First-principles data

* tetragonal ScLaTe (space group P4/nmm): revPBE (remark: doubtful: it includes the strain energy of another functional's geometry) E_f -0.93 eV per atom
* monoclinic SnTaS2Se2 (space group Pm): optB88-vdW density of states within about 0.4 eV of the Fermi energy 0.328 states/eV per atom
* monoclinic SnZrS4 (space group P2/m), 2D sheet, 2-layer-thick film: rev-vdW-DF2 conduction band minimum below the vacuum level 6.58 eV
* ReNa2IBr5, 2D sheet: HSE06 IP 7.34 eV
* trigonal Si2CGe (space group P3m1), B-on-C substitution, substitution level 1/9: PBEsol density of states within about 0.4 eV of the Fermi energy 0.185 states/eV per atom
* rutile SnO2 (space group P42/mnm), (100) surface, 7.2 Å film: LDA (remark: doubtful: it includes the strain energy of another functional's geometry) surface energy σ 1.62 J m⁻²
* WSSe (space group Imm2), sheet, 2 layers: PBE+D3(BJ) IP 5.05 eV
* rhombohedral WTiAgNaO6 (space group R3): LDA+U volume per atom 11.0 A^3/atom
* orthorhombic In2SeS (space group Pmn21): PET-OMat-S+D3(BJ) (machine-learned potential) (remark: doubtful: it relaxed to a cell whose proportions differ from the given one's by over 8%) K0 32 GPa
* orthorhombic GaB2N3 (space group Imm2), (100) surface plane, 4.1 Å thick film: rSCAN conduction band minimum below the vacuum level 4.51 eV
* monoclinic Al4Ga4P5As3 (space group Cm), neutral As-on-P antisite defect (site 1 of 5), calculated in a cell of 32 atoms: PBE theoretical max. energy gap near EF 1.283 eV, theoretical energy separation between the highest filled and lowest empty states 1.283 eV
* γ-gallium selenide (space group R3m), neutral missing Ga atom (site 1 of 2), 28-atom supercell at +2% (0001) epitaxial strain: r2SCAN+rVV10 theoretical max. energy gap near EF 0.502 eV, theoretical energy separation between the highest filled and lowest empty states 0.000 eV [measured: undoped GaSe (R3m): band gap 2.0 eV]
* monoclinic iron arsenic sulfide (space group P21/c): LDA volume per atom 13.6 A^3/atom [measured: volume 14.62 Å³/atom (diffraction)]
* orthorhombic VTaIn2O8 (space group Amm2): PBEsol volume per atom 14.2 A^3/atom
* alpha-quartz silica: PBEsol length of lattice vector a 4.958 Å, cell parameter along the c axis 5.452 Å, density 2.579 g/cm^3, average distance from each atom to its closest neighbor 1.621 Å, avg. distance from Si to its 4 NNs 1.623 Å [measured: a = 4.913 Å (low quartz (α-quartz)), density 2.648 g/cm³ (α-quartz)]
* alpha-tungsten trioxide (space group P4/ncc), Ta-on-W substitution, substitution level 1/8: PET-OMAD-S (machine-learned potential) energy of substitution -0.90 eV